HSE12s gives tetragonal ZrTaRu (I4mm, No. 107) a calculated bandgap energy of 0.00 eV.

SCAN gives tetragonal ordered CdS0.2Se0.8 (I-4, No. 82) a calculated bandgap energy of 1.00 eV.

optB86b-vdW gives monoclinic LiCuSi4P6 (Cm, No. 8) (remark: doubtful: the gap is so narrow that the bands may be crossed or inverted) a calculated bandgap energy of 0.03 eV.

GW (G0W0 from r2SCAN) gives trigonal RbRhTe2 (P-3m1, No. 164) (cell parameters taken from KRhTe2) a calculated bandgap energy of 1.41 eV.

hybrid DFT (HSE06) gives rhombohedral KBa2O6At (R-3, No. 148) a calculated bandgap energy of 3.22 eV.

hybrid DFT (HSE06) predicts that Zn4InGaO7 (P63/mmc) (+2% uniaxial strain along [1-100]) has a calculated bandgap energy of 2.74 eV. When Zn4InGaO7 (amorphous) is measured, the optical gap is 2.85 eV (298 K, nominal target composition, film Zn content differs, Tauc plot).

DFT (LDA) gives triclinic Y3CuSe6 (P-1, No. 2) a calculated bandgap energy of 0.00 eV.

HISS+SOC gives tetragonal VW2B2 (P4/mbm, No. 127) a calculated bandgap energy of 0.00 eV.

HLE17 gives rhombohedral Ag6N2O6SeS (R3, No. 146) a calculated bandgap energy of 1.65 eV.

hybrid DFT (HSE06) predicts that AlB2N3 (P3m1) (+2% biaxial strain in the (11-20) plane) has a calculated bandgap energy of 4.30 eV.

ωB97X predicts that tetragonal ordered CsBa0.5Sr0.5Cl3 (P4/m, No. 83) has a calculated bandgap energy of 10.75 eV.

r2SCAN0 gives Si2N2O (Cmc21) a calculated bandgap energy of 7.64 eV.

GW (G0W0 from r2SCAN) gives orthorhombic SnSe (Pnma, No. 62) (+1.6% [100] uniaxial strain, lateral dimensions fixed) a calculated bandgap energy of 1.07 eV. In the lab, unstrained SnSe (orthorhombic alpha-SnSe, Pnma) shows a band gap of 0.96 eV (single crystal, 300 K).

HISS+SOC predicts that cubic LiRuPdIn (F-43m, No. 216) has a calculated bandgap energy of 0.00 eV.

hybrid DFT (HSE06) predicts that tetragonal TiPt6Pd (P4/mmm, No. 123) (+1% equibiaxial strain in (001)) has a calculated bandgap energy of 0.00 eV.

DFT (LDA) predicts that triclinic CsTlCu2Br3Cl (P1, No. 1) (+2.4% equibiaxial strain in (001)) has a calculated bandgap energy of 2.42 eV.

DFT (PBEsol) predicts that tetragonal EuRhGa (P4/nmm, No. 129) has a calculated bandgap energy of 0.00 eV.

HISS predicts that monoclinic MgZnHg4Se4Te2 (Cm, No. 8) has a calculated bandgap energy of 1.04 eV.

evGW@r2SCAN gives tetragonal ordered Cs0.25K0.25Rb0.5MgP (I4mm, No. 107) (biaxially strained by +2% in the (100) plane, cell otherwise fixed) a calculated bandgap energy of 2.68 eV.

PBEsol+DMFT gives InGaAlVAs4 (Pm) (+2.4% uniaxial strain along [100], other dimensions held) a calculated bandgap energy of 0.24 eV.

hybrid DFT (HSE06) gives Sc2CuGa3 (P3m1) (on the lattice of Sc2AuGa3) a calculated bandgap energy of 0.00 eV.

DD-r2SCANH+SOC gives rhombohedral Zn2HfSnO6 (R3, No. 146) a calculated bandgap energy of 5.27 eV.

DD-RSH-CAM gives In2Te5 (I4/m) a calculated bandgap energy of 1.69 eV.

DFT (PBEsol) predicts that Hf8Al3Pb (P422) has a calculated bandgap energy of 0.00 eV.